Compound; Symmetry; Functional; Remark; Result; expt.
filled skutterudite Ru₄CeP₁₂; -; revPBE; -; heat of formation -0.67 eV/atom; -
1T-CrTe₂; -; DFT (PBEsol); -; "longitudinal sound velocity 3.21 km/s; transverse sound speed cT 1.76 km/s; TD 198 K"; -
CuBiOSe; P4/nmm; revPBE; -; "lattice parameter along the a axis 3.979 angstrom; c-axis length 9.205 angstrom"; a = 3.926, c = 8.918 Å (ZrCuSiAs-type tetragonal, ceramic, 300 K, XRD Rietveld refinement)
CdSiP2; I-42d; BLYP; the highest of several in any direction; zone-centre longitudinal optic mode frequency 452 cm⁻¹; -
MnI2; P-3m1; optB86b-vdW; -; μ_spin(Mn) 4.39 μB; ordered moment 4.6 μB (hexagonal, for Mn, neutron diffraction)
Tm₂S₃; Ia-3; HSEsol; -; heat of formation -2.35 eV/atom; -
zinc-blende AlP; F-43m; r2SCANh; -; Γ-point TO mode frequency 443 cm⁻¹; zone-centre TO phonon 54.62 meV (zincblende, 300 K)
chalcopyrite AlCuTe₂; -; rev-vdW-DF2; -; average volume per atom 27.7 Å3/atom; -